Computed values

- FeKO3 (space group R-3m): DFT (r2SCAN) ρ_calc 3.752 g/cm3, average nearest-neighbor distance 2.012 Å, lattice parameter along the a axis 5.037 Å, c lattice constant 17.27 Å, mean separation ⟨d⟩ between iron and its 6 closest neighbors 1.834 Å
- PdHfSi (space group Pnma): DFT (PBEsol) ρ_calc 10.99 g/cm3, average nearest-neighbor distance 2.549 Å, lattice parameter along the a axis 6.527 Å, cell length b 3.850 Å, c lattice constant 7.526 Å, mean separation ⟨d⟩ between hafnium and its 15 closest neighbors 3.022 Å; vs experimental value: a = 6.57, b = 3.874, c = 7.565 Å (diffraction, on the paper's own axes)
- ZnAlMn2 (space group P4/mmm): DFT (PBEsol) ρ_calc 6.712 g/cm3, average nearest-neighbor distance 2.533 Å, mean separation ⟨d⟩ between aluminum and its 8 closest neighbors 2.533 Å, mean separation ⟨d⟩ between zinc and its 8 closest neighbors 2.533 Å
- Ga4B2P4SbAs (space group C222): DFT (r2SCAN) ρ_calc 4.594 g/cm3, average nearest-neighbor distance 2.251 Å, lattice parameter along the a axis 5.245 Å, cell length b 16.33 Å, c lattice constant 5.242 Å, mean separation ⟨d⟩ between arsenic and its 4 closest neighbors 2.396 Å